DFT results

SiZrGe2O8 (space group Pmm2) / HSE06@PBE / calculated band-gap energy 4.10 eV
Ge3C (space group P3m1) / optB88-vdW / E<sub>form</sub> 0.98 eV atom⁻¹
ordered NbAs<sub>0.25</sub>P<sub>0.75</sub> (space group C2), -3% uniaxial strain along [010], other dimensions held / MACE-MPA-0 (machine-learned potential) / strain energy E<sub>s</sub> 14.01 meV per atom / uniaxial stress (+ tensile, − compressive) -9.750 GPa
Hf<sub>2</sub>TiSnO<sub>8</sub> (space group Immm), +1.5% uniaxial strain along [010], other dimensions held / DFT-PBEsol / average distance from each atom to its closest neighbor 2.021 Å / distance from hafnium to the closest atom in its first coordination shell 2.072 Å / maximum first-shell Hf–neighbour separation r<sub>max</sub> 2.086 Å
In2S3 (space group R-3c), +1.6% biaxial strain in the (0001) plane / MACE-MPA-0 (machine-learned potential) / lowest zone-centre optic mode frequency (negative when imaginary) 57.82 cm-1
ordered In<sub>0.75</sub>Ga<sub>0.25</sub>Sb (space group P-43m) / SevenNet-0 (machine-learned potential) / isotropic shear modulus μ (Hill approximation) 12.49 GPa / VRH-averaged elastic modulus E 33.65 GPa / elastic stiffness constant C<sub>11</sub> 49.72 GPa / elastic stiffness constant C<sub>12</sub> 29.97 GPa / elastic stiffness constant C<sub>44</sub> 14.62 GPa / Poisson's ratio (Hill) 0.347
NbFeSb (space group F-43m) / DFT-PBE / density 8.495 g/cm³ / average distance from each atom to its closest neighbor 2.580 Å / lattice parameter a 5.958 Å / average nearest-neighbor distance at the 8-coordinate Fe site 2.580 Å [observed: a = 5.956 Å (300 K, powder XRD)]
HfV4S5Se5 (space group P3m1), at 1 GPa / PBE+D3(BJ) (remark: doubtful) / net spin moment 0.22 Bohr magnetons per atom
Li<sub>2</sub>ZnOSe (space group P4/mmm), +2.4% uniaxial strain along [100], other dimensions held / PBE0 (remark: doubtful: the step to a band edge, which was taken from another method's bands, may not hold here) / calculated band-gap energy 1.81 eV
Ge<sub>6</sub>O (space group P-31m), at 20 GPa / DFT-PBEsol / lattice parameter a 5.053 Å / cell parameter along the c axis 4.523 Å / density 7.499 g/cm³ / average distance from each atom to its closest neighbor 2.204 Å / distance from germanium to the closest atom in its first coordination shell 2.204 Å / maximum first-shell Ge–neighbour separation r<sub>max</sub> 2.204 Å
HfTi<sub>5</sub>N<sub>6</sub> (space group P2/m) / DFT-PBEsol / distance from hafnium to the closest atom in its first coordination shell 2.169 Å / maximum first-shell Hf–neighbour separation r<sub>max</sub> 2.174 Å
Ti<sub>4</sub>CrFe<sub>2</sub>Ir (space group R3m) / DFT-PBE / net spin moment 0.05 Bohr magnetons per atom
B2 SbIn / revPBE / near-Fermi-level density of states (DOS, window half-width ≈ 0.2 eV) 0.599 states/eV per atom / mean Fermi velocity ⟨v<sub>F</sub>⟩ 11.29 10⁵ m/s
beta-quartz SiO<sub>2</sub>, at 10 GPa / TPSS / CBM effective mass 0.53 m₀ [observed: SiO2 (amorphous): electron mass 0.5 m_e (film, tunnelling effective mass, thermally grown thin oxide, Fowler-Nordheim tunnelling)]
Zn<sub>5</sub>Hg<sub>2</sub>SeTe<sub>6</sub> (space group Imm2) / DFT-r2SCAN / calculated direct gap E<sub>g</sub>,dir 0.822 eV
HfTiN (space group Cmmm) / MACE-MPA-0 (machine-learned potential) / bulk modulus 210 GPa